Calculated properties

Within HSE06, MnSnSe3 in R3 (uniaxially strained by +2% along [0001]) is found to have a largest atomic spin magnetic moment of 4.412 μB.
Experiment gives unstrained CoF2 (rutile, P42/mnm) an ordered moment of 2.57 μB (powder, for Co, neutron diffraction). Within r2SCAN+rVV10, CoF2 (cobalt(II) fluoride) in P4_2/mnm ((001) biaxial strain, ε = -1.2%) is found to have a largest atomic spin magnetic moment of 2.741 μB.
Within r²SCAN, LiMnF3 in Pccn is found to have a largest atomic spin magnetic moment of 4.273 μB.
Na3LiFe4S8 in P1 was studied in GGA-PBEsol, where its largest atomic spin magnetic moment equals 3.059 μB.
Within r²SCAN, RbCrSi3O8 in P-1 is found to have a largest atomic spin magnetic moment of 2.830 μB.
Within r²SCAN, Bi2Cr2Mn2O9 in Pbam is found to have a largest atomic spin magnetic moment of 4.360 μB.
Experiment gives Ni3TeO6 (R3) an ordered moment of 2.03 μB (for Ni, neutron powder diffraction). Within HSE06, Ni3TeO6 in R3 (spins ferromagnetic) is found to have a largest atomic spin magnetic moment of 1.734 μB.
An isolated sheet of PbMnCl2I2 (biaxial in-plane strain ε = +1.2%) was studied in HSE03, where its largest atomic spin magnetic moment equals 4.554 μB.
Within GGA-PBEsol, Ba2Sc2MnO6 in I4/mmm is found to have a largest atomic spin magnetic moment of 3.261 μB.
Within GGA-PBE, RbK2Mn2F7 in I4/mmm ((001) biaxial strain, ε = +1.5%) (remark: not the ground state) is found to have a largest atomic spin magnetic moment of 4.132 μB, an energy relative to the unstrained structure of 1.777 meV atom⁻¹ and a ⟨σ∥⟩ (tension positive) of 1.121 GPa.
TiVO4 in P2_1/m was studied in PBE+U, where its largest atomic spin magnetic moment equals 0.994 μB.
Within r²SCAN, a sheet of Mn2PAsS6 is found to have a largest atomic spin magnetic moment of 3.608 μB.
Within r²SCAN, NaCr4F13 in I-4 is found to have a largest atomic spin magnetic moment of 2.850 μB.
Within GGA-PBEsol, GdLaAg4Sn4 in P4mm ((110) biaxial strain, ε = -1%) is found to have a largest atomic spin magnetic moment of 6.750 μB, an energy relative to the unstrained structure of 1.914 meV atom⁻¹ and a ⟨σ∥⟩ (tension positive) of -1.209 GPa.
Within r²SCAN, Ba2CrAlO5 in Imma is found to have a largest atomic spin magnetic moment of 2.850 μB.
When NiCO3 (R-3c) is measured, the ordered moment is 1.9 μB (for Ni, at 4.5 K, by neutron diffraction, on a powder). calcite-type nickel carbonate (uniaxially strained by +2% along [11-20]) was studied in GGA-PBEsol, where its largest atomic spin magnetic moment equals 1.514 μB, its energy relative to the unstrained structure equals 2.359 meV atom⁻¹ and its uniaxial stress (+ tensile, − compressive) equals 4.539 GPa.